First-principles data

| formula | space group | system | functional | remark | highest phonon wavenumber at q = 0 (without LO–TO splitting) [1/cm] | experimental value |
|---|---|---|---|---|---|---|
| AgSnAs | P42/mmc | - | GGA-PBEsol | without LO-TO splitting | 279 | - |
| MnFe2Co | P3m1 | - | SevenNet-0 (machine-learned potential) | without LO-TO splitting | 370 | - |
| α-germanium | - | - | r²SCAN | without LO-TO splitting | 295 | highest zone-centre phonon 300.7 cm⁻¹ (diamond, single crystal, 298 K, Raman scattering) |
| MgCd2SSe2 | Imm2 | ε_biax = -3.6% in the (001) plane, all other strains zero | PET-OMAD-S (machine-learned potential) | without LO-TO splitting | 384 | - |
| W2MoSi6 | C222 | -1.5% uniaxial strain parallel to [001] | optB88-vdW | without LO-TO splitting | 418 | - |
| Ni2TlAl | P4/mmm | - | LDA | without LO-TO splitting | 251 | - |
| dhcp Co | P63/mmc | - | r²SCAN | without LO-TO splitting | 242 | - |
| rock salt silver chloride | - | cell parameters taken from NaCl | PET-OMat-S (machine-learned potential) | without LO-TO splitting | 72 | unstrained AgCl (Fm-3m): highest zone-centre phonon 119 cm⁻¹ (25 K, far-infrared reflection) |
| NaCl-type sodium iodide | - | -1.5% uniaxial strain parallel to [111] | GGA-PBEsol | doubtful; without LO-TO splitting | 129 | NaI (Fm-3m): highest zone-centre phonon 115 cm⁻¹ (film, far-infrared transmission) |
| BaSrZrPbO6 | F-43m | - | SevenNet-l3i5 (machine-learned potential) | without LO-TO splitting | 748 | - |
| ordered W0.5Mo0.5SeTe | P3m1 | - | PBE+D3(BJ) | without LO-TO splitting | 320 | - |
| SiGe | Pmma | -3% biaxial strain in the (010) plane | GGA-PBE | without LO-TO splitting | 507 | Si0.5Ge0.5 (diamond-type random alloy, Fd-3m): highest zone-centre phonon 490 cm⁻¹ (film, 300 K, Raman scattering) |
| Ti2AgCu3Al2 | Pm | - | PET-OMat-S (machine-learned potential) | without LO-TO splitting | 361 | - |
| tetrataenite (NiFe) | - | - | CHGNet 0.3.0 (machine-learned potential) | without LO-TO splitting | 155 | - |
| Co2RuSi | Fm-3m | - | GGA-PBE | without LO-TO splitting | 261 | - |
| Mg3SbBi | P3m1 | - | MACE-MPA-0 (machine-learned potential) | without LO-TO splitting | 220 | - |